Simulation summary

crystal & space group & system & measured & theory & remark & result \\
\hline
trigonal ordered MoSe$_{1.5}$Te$_{0.5}$ & P3m1 & +0.5% (0001) biaxial strain & - & PBE+D3(BJ) & without LO-TO splitting & highest optical phonon frequency at Γ 341 cm^-1 \\
tetragonal NbZrCa$_{2}$O$_{6}$ & I4/m & - & - & DFT (PBE) & - & theoretical density 4.599 g/cm3; average nearest-neighbour interatomic distance 2.127 angstrom; unit cell dimension a 5.632 angstrom; c 8.201 angstrom; average distance from the Nb site to its 6 nearest neighbors 2.027 angstrom \\
Li6SbFe5O12 & C2 & - & - & PBE+U & - & largest local magnetic moment (spin contribution) 4.300 μB \\
TiSiC2 & P3m1 & -1% biaxial strain in the (0001) plane & - & DFT-LDA & - & strain energy per atom 2.166 meV per atom; ⟨σ$_{∥}$⟩ (tension positive) -2.976 GPa \\
trigonal TaSiC$_{2}$ & P3m1 & - & - & DFT (PBEsol) & - & incompressibility 208 GPa \\
Sr2TiNbO6 & P4/mmm & - & - & vdW-DF-cx & - & E$_{f}$ -3.44 eV per atom \\
triclinic ordered PtS$_{0.5}$Se$_{1.5}$ & P1 & - & - & PW91 & doubtful: it includes the strain energy of another functional's geometry & relative energy E$_{rel}$ (reference: Pm ordering) -0.236 meV per atom \\
tetragonal ordered Mg$_{0.5}$Cd$_{0.25}$Zn$_{0.25}$O & P4mm & uniaxial ε_[110] = +1.6%, ε$_{⊥}$ = 0 & - & DFT (PBEsol) & - & strain energy per atom 1.778 meV per atom; uniaxial normal stress (compression negative) 3.610 GPa \\
anatase-type SnO$_{2}$ & - & - & SnO2 (P42/mnm): band gap = 3.6 eV (n-type) & HSEsol & - & calculated bandgap energy 3.20 eV \\
orthorhombic SnCe$_{2}$S$_{5}$ & Pbam & +0.5% (100) biaxial strain & - & DFT-LDA & - & average volume per atom 20.4 A^3/atom \\
orthorhombic Hf$_{2}$GeO$_{6}$ & Immm & - & - & TPSS & - & calculated lowest direct bandgap 1.147 eV \\
tetragonal MoSiC$_{2}$ & P$\bar{4}$m2 & +3% (001) biaxial strain & - & TPSS & - & average DOS within approximately ±0.2 eV of the Fermi level 0.659 states/eV per atom; mean Fermi speed 3.924 10⁵ m/s \\
monoclinic ordered Mg$_{0.5}$Hg$_{0.5}$Se$_{0.25}$Te$_{0.75}$ & Pm & - & - & DFT (PBEsol) & - & theoretical density 5.843 g/cm3; average nearest-neighbour interatomic distance 2.703 angstrom; unit cell dimension a 7.757 angstrom; b-axis lattice constant 4.529 angstrom; c 7.828 angstrom; conventional unit cell angle β 109.6 deg \\
trigonal ordered InTe$_{0.5}$Se$_{0.25}$S$_{0.25}$ & P3m1 & ordered P3m1 structure with 12% unlike-atom pairs & - & HSE06@PBE & - & calculated bandgap energy 0.23 eV \\
alpha-BeO & - & - & bulk modulus = 224 GPa (polycrystal, 293 K) & DFT (PBE) & - & incompressibility 209 GPa \\
2H-WTe$_{2}$ & P6$_{3}$/mmc & +0.8% (0001) biaxial strain & WTe2 (6-layer polytype, Pmn21): band gap = 0.03 eV (film, doped, 2 layers, 10 K, ARPES) & HSE06@PBE & - & calculated bandgap energy 1.17 eV \\